| Formula | Symmetry | System | Method | Volume [Å³/atom] | observed |
|---|---|---|---|---|---|
| Zn4Se3Te | Cm | +1% uniaxial strain along [010] | LDA | 23.2 | - |
| Y2CuO4 | I4/mmm, #139 | at p = 6 GPa | PET-OMat-S (machine-learned potential) | 12.1 | - |
| YLuTa2O8 | C2, #5 | +2% uniaxial strain parallel to [010] | r2SCAN | 12.3 | - |
| Mg2Zn2STe3 | Pm, #6 | biaxially strained by +0.8% in the (001) plane | PET-OMAD-S (machine-learned potential) | 28.2 | - |
| RbH2PO3Te | Cm | - | PBEsol | 17.3 | - |
| RbCoRhF6 | Imma, #74 | - | PBE+U | 16.0 | - |
| Sn2PtS4Se2 | P3m1, #156 | at p = 2 GPa | PBE+D3(BJ) | 20.6 | - |
| CaB2SnO6 | R-3 | -0.5% biaxial strain in the (10-10) plane | CHGNet 0.3.0 (machine-learned potential) | 11.3 | unstrained CaB2SnO6 (R-3): volume = 10.96 Å³/atom (diffraction) |
| ZnCdSn2O6 | Cm, #8 | -0.75% uniaxial strain parallel to [001] | SevenNet-l3i5 (machine-learned potential) | 13.9 | - |
| L1₁-ordered PtCu | - | - | PBEsol | 13.4 | - |
| ZrMn4Al8 | I4/mmm, #139 | at p = 8 GPa | LDA | 12.9 | - |
| CdGa2SnSb4 | Cm, #8 | - | PBEsol | 31.4 | - |
| GaB3As2Sb2 | P3m1, #156 | +1.6% uniaxial strain parallel to [0001] | SevenNet-l3i5 (machine-learned potential) | 18.1 | - |
| Zr3S2Se4 | P-3m1, #164 | - | r2SCAN+D3(BJ) | 24.6 | - |
| SrCo4CrO7 | Cmc2_1, #36 | - | PBE+U | 12.3 | - |
| CoO | R3m, #160 | biaxially strained by -1% in the (0001) plane | rigid-ion Morse (force field) | 11.9 | unstrained CoO (Fm-3m): volume = 9.68 Å³/atom (diffraction) |
| CdPbSSe | R3m, #160 | biaxially strained by -1% in the (10-10) plane | PBEsol | 23.7 | - |
| Sr2SnTiO6 | Fm-3m, #225 | at p = 10 GPa | PET-OMat-S (machine-learned potential) | 12.4 | - |
| CdHg2Te3 | Imm2, #44 | biaxially strained by -2% in the (010) plane | PET-OMat-S (machine-learned potential) | 35.9 | - |
| Na3Sb | Pmm2, #25 | - | r2SCAN | 28.3 | Na3Sb (P63/mmc): volume = 29.48 Å³/atom (diffraction) |
| Pd3Ni5Si8 | Cm, #8 | +1.5% uniaxial strain parallel to [001] | PET-OMat-S (machine-learned potential) | 13.3 | - |
| tetragonal SiS2 | - | biaxially strained by +0.75% in the (001) plane | r2SCAN | 22.4 | unstrained SiS2 (I-42d): volume = 21.34 Å³/atom (diffraction) |
| Hg2SSe | P3m1, #156 | - | PET-OMat-S (machine-learned potential) | 28.9 | - |
| AlN | - | - | PBEsol | 10.5 | volume = 10.43 Å³/atom (diffraction) |